DFT results

Be2HgZnS4 [Cm], neutral beryllium on the zinc site, supercell of 32 atoms by DFT (r2SCAN) => theoretical widest band gap in the vicinity of the Fermi level 2.203 eV, theoretical occupied-unoccupied gap 2.203 eV
BeCd3Te4 [P-43m], selenium on the tellurium site, 1-in-16 replacement by hybrid DFT (HSE06) => theoretical widest band gap in the vicinity of the Fermi level 1.977 eV, theoretical occupied-unoccupied gap 1.977 eV
2H-ScCuO2 [P63/mmc], Nb substituting for Sc, 1 in 8 by DFT (r2SCAN) (remark: doubtful) => theoretical widest band gap in the vicinity of the Fermi level 1.619 eV; vs experimental value: undoped ScCuO2 (phase not stated): optical gap = 3.3 eV
MoIn2SbO8 [Cmmm] by hybrid DFT (HSE06) (remark: not the ground state) => theoretical widest band gap in the vicinity of the Fermi level 2.149 eV, theoretical occupied-unoccupied gap 2.149 eV, maximum atom-resolved spin moment 0.599 Bohr magnetons
Ba2OTe [P4/nmm] by DD-RSH-CAM => theoretical widest band gap in the vicinity of the Fermi level 3.111 eV, theoretical occupied-unoccupied gap 3.111 eV; vs experimental value: optical gap = 2.93 eV (for light polarised perpendicular to c, at an unstated temperature, by optical absorption, on a thin flake of a single crystal)
HfZrS2Se2 [P2_1/m], neutral zirconium on the hafnium site, supercell of 24 atoms by optB88-vdW => theoretical widest band gap in the vicinity of the Fermi level 0.641 eV, theoretical occupied-unoccupied gap 0.641 eV
Na2NiFeF7 [Imma] by DFT (r2SCAN) (remark: not the ground state; doubtful) => theoretical widest band gap in the vicinity of the Fermi level 1.100 eV, theoretical occupied-unoccupied gap 1.100 eV
Mg3S2Se [Cc], neutral sulfur vacancy (site 1 of 2), supercell of 72 atoms by r²SCAN0 => theoretical widest band gap in the vicinity of the Fermi level 3.773 eV, theoretical occupied-unoccupied gap 3.773 eV
Mg3InAlO6 [R3m] by hybrid DFT (HSE06) => theoretical widest band gap in the vicinity of the Fermi level 4.306 eV, theoretical occupied-unoccupied gap 4.306 eV
Cs2NaFeBr6 [I4/mmm], neutral helium interstitial, supercell of 30 atoms by DD-RSH-CAM (remark: not the ground state) => theoretical widest band gap in the vicinity of the Fermi level 4.016 eV, theoretical occupied-unoccupied gap 4.016 eV, net spin magnetization integrated over the cell 15 Bohr magnetons, maximum atom-resolved spin moment 4.392 Bohr magnetons
Ga5Al3TeSe7 [P3m1] by HSE12s => theoretical widest band gap in the vicinity of the Fermi level 1.113 eV, theoretical occupied-unoccupied gap 1.113 eV
Ruddlesden-Popper Ba2ZrO4 [I4/mmm], V substituting for Zr, 1 in 5 by hybrid DFT (HSE06) (remark: doubtful) => theoretical widest band gap in the vicinity of the Fermi level 3.235 eV
chalcopyrite copper gallium sulfide [I-42d], sodium on the gallium site, 1-in-8 replacement by ωB97X (remark: doubtful: the run may have ended in a false, metastable or unconverged electronic or spin state) => theoretical widest band gap in the vicinity of the Fermi level 2.823 eV, theoretical occupied-unoccupied gap 0.000 eV, net spin magnetization integrated over the cell 0.250 Bohr magnetons, maximum atom-resolved spin moment 0.075 Bohr magnetons; vs experimental value: undoped CuGaS2 (chalcopyrite, I-42d): band gap = 2.4 eV (300 K)
enargite-type copper thiophosphate by HSEsol => theoretical widest band gap in the vicinity of the Fermi level 2.216 eV, theoretical occupied-unoccupied gap 2.216 eV
La2Cd2PSbO2 [P4mm], S substituting for O, 1 in 8 by DFT-LDA => theoretical widest band gap in the vicinity of the Fermi level 0.666 eV, theoretical occupied-unoccupied gap 0.666 eV
GdTl9Te6 [I4/m], zinc on the thallium site (9-fold site), 1-in-18 replacement by hybrid DFT (HSE06) => theoretical widest band gap in the vicinity of the Fermi level 0.331 eV, theoretical occupied-unoccupied gap 0.000 eV
magnesium telluride [F-43m] by PBEsol0 => theoretical widest band gap in the vicinity of the Fermi level 3.964 eV, theoretical occupied-unoccupied gap 3.964 eV; vs experimental value: band gap = 3.6 eV
GaAl2PSb2 [P1], Se substituting for Sb (site 2 of 4), 1 in 8 by DFT (PBEsol) => theoretical widest band gap in the vicinity of the Fermi level 0.422 eV, theoretical occupied-unoccupied gap 0.000 eV
In2Al3BAs6 [Cm] by DFT (r2SCAN) => theoretical widest band gap in the vicinity of the Fermi level 0.683 eV, theoretical occupied-unoccupied gap 0.683 eV
PZT 75/25 [Cm], sulfur on the oxygen site (site 2 of 7), S doping level: 8.33% by evGW@r²SCAN => theoretical widest band gap in the vicinity of the Fermi level 3.346 eV, theoretical occupied-unoccupied gap 3.346 eV
YSc2In3N6 [Pmm2] by TASK => theoretical widest band gap in the vicinity of the Fermi level 2.172 eV, theoretical occupied-unoccupied gap 2.172 eV
GaB4As5 [Cm] by hybrid DFT (HSE06) => theoretical widest band gap in the vicinity of the Fermi level 1.056 eV, theoretical occupied-unoccupied gap 1.056 eV
In3Ga4P6As [Cm], neutral P vacancy (site 6 of 6), 28-atom cell by DFT-LDA => theoretical widest band gap in the vicinity of the Fermi level 0.364 eV, theoretical occupied-unoccupied gap 0.000 eV
Na6OTe2 [P-3m1], neutral sodium vacancy, supercell of 27 atoms by TASK => theoretical widest band gap in the vicinity of the Fermi level 3.856 eV, theoretical occupied-unoccupied gap 0.000 eV
GaPSe4 [P-42c] by DD-RSH-CAM => theoretical widest band gap in the vicinity of the Fermi level 2.707 eV, theoretical occupied-unoccupied gap 2.707 eV
MgIn2SnO6 [R3] by DSH => theoretical widest band gap in the vicinity of the Fermi level 4.403 eV, theoretical occupied-unoccupied gap 4.403 eV
cesium tetrachloroaluminate [Pnma], neutral chlorine vacancy (site 1 of 3), supercell of 24 atoms by DD-RSH-CAM (remark: doubtful) => theoretical widest band gap in the vicinity of the Fermi level 4.552 eV
barium yttrium oxide [Cmcm], fluorine on the oxygen site (next to 2 Y), 1-in-16 replacement by r²SCAN+D3(BJ)-ATM => theoretical widest band gap in the vicinity of the Fermi level 3.355 eV, theoretical occupied-unoccupied gap 0.000 eV
chalcopyrite zinc tin phosphide, titanium on the tin site, 1-in-10 replacement by GW (G0W0 from r²SCAN) => theoretical widest band gap in the vicinity of the Fermi level 1.862 eV, theoretical occupied-unoccupied gap 1.862 eV; vs experimental value: undoped ZnSnP2 (I-42d): band gap = 1.45 eV (298 K)
SiGe [Cmc21], Bi substituting for Ge (next to 3 Ge and 1 Si), 1 in 18 by mBJ => theoretical widest band gap in the vicinity of the Fermi level 0.657 eV, theoretical occupied-unoccupied gap 0.000 eV; vs experimental value: Si0.5Ge0.5 (alloy, amorphous): optical gap = 1.43 eV (film, hydrogenated a-Si,Ge:H, about 50 at.% Ge, magnetron sputtered, Tauc plot)
Na2ZnGe2Se6 [Fmmm], arsenic on the selenium site (2-fold site), 1-in-24 replacement by DD-r²SCANH => theoretical widest band gap in the vicinity of the Fermi level 1.715 eV, theoretical occupied-unoccupied gap 1.715 eV, net spin magnetization integrated over the cell 1 Bohr magnetons, maximum atom-resolved spin moment 0.398 Bohr magnetons; vs experimental value: undoped Na2ZnGe2Se6 (tetragonal): band gap = 2.36 eV
ordered Mg0.2Zn0.8Se [I-4], neutral selenium vacancy (next to 4 Zn), supercell of 30 atoms by r²SCAN+D3(BJ) => theoretical widest band gap in the vicinity of the Fermi level 2.305 eV, theoretical occupied-unoccupied gap 2.305 eV